Calculated properties

formula, space group, system, functional, result, measured
ordered Mg0.25Cd0.75Te, I-42m, -, HSE06 hybrid DFT, calculated VBM–CBM gap 1.9 eV, -
V3Co7, C2/m, -1% biaxial strain in the (100) plane, MEAM (force field), energy relative to the unstrained structure 1.882 meV/atom; average in-plane stress (σxx + σyy)/2 (tensile > 0) -2.659 GPa, -
FeAg3F7, Cmmm, +3.6% shear strain between [100] and [001], r2SCAN meta-GGA, magnetic moment 0.4 Bohr magnetons per atom, -
tetragonal SiS2, -, at 1.5 GPa, HSE06 hybrid DFT, lattice parameter a 5.452 Å; unit-cell parameter c 8.672 Å; crystal density 2.376 g cm⁻³; mean distance to the closest neighbouring atom 2.128 Å; minimum distance from S to its nearest neighbors 2.128 Å; maximum distance from S to its first-shell neighbors 2.128 Å, "SiS2 (I-42d) at ambient pressure: a = 5.42, c = 8.718 Å (diffraction); SiS2 (orthorhombic, Ibam) at ambient pressure: density = 2.02 g/cm³"
Co2MgSi, Fm-3m, -, DFT (PBEsol), DOS within ~0.2 eV of EF 0.540 states/eV per atom; average Fermi velocity 2.750 10⁵ m/s; arithmetic mean of the Voigt and Reuss shear moduli 96.91 GPa; E_VRH 247.2 GPa; single-crystal elastic constant C11 287.8 GPa; single-crystal elastic constant C12 131.7 GPa, -
BaMnO2, P3121, -, HSE06 hybrid DFT, magnetic moment 1.2 Bohr magnetons per atom, -
Ba3ScMn2O9, P-3m1, -, TM, calculated VBM–CBM gap 0.0 eV, -
1T-PdSe2, -, -, DFT (PBEsol), spectral reflectance at 589 nm 74.33 %; 589 nm refractive index 2.237; imaginary part of the refractive index at 589 nm 4.938; 193 nm refractive index 1.614; imaginary part of the refractive index at 193 nm 1.065, -